compound  symmetry  case  functional  volume [Å³ per atom]  experiment
carbon diselenide (CSe₂)  P4₂/mnm  initial space group P42/mnm  PET-OMat-S+D3(BJ) (machine-learned potential)  30  -
ScHfPd4Si2  Amm2  -  HSE06  16  -
rhombohedral Lu₆MoO₁₂  -  -  PBEsol  13  -
GeIn₂S₂Te₂  Pmm2  0.5 GPa  r²SCAN+D3(BJ)  25  -
CH₃N₃O₂Se  P-1  2 GPa  PET-OMat-S+D3(BJ) (machine-learned potential)  11  -
Sr2TiPtO6  I4/m  -  MACE-MPA-0 (machine-learned potential)  13  -
K₂CdSiSe₄  I-42m  -  HSE06  32  -
Sn₄Ta₄TeSe₃  I4mm  -  rVV10  24  -
silver thiophosphate (Ag₃PS₄)  Pmn2₁  ε_[010] = -3.6%, uniaxial  PET-OMat-S+D3(BJ) (machine-learned potential)  20  unstrained Ag3PS4 (Pmn21): volume 21.32 Å³/atom (diffraction)
CrTi₅ZrN₇  R3m  -  r2SCAN  10  -
Pd3In  Pm-3m  -  LAK  17  -
Co₃Cu₅  Pmm2  -  EAM (force field)  12  -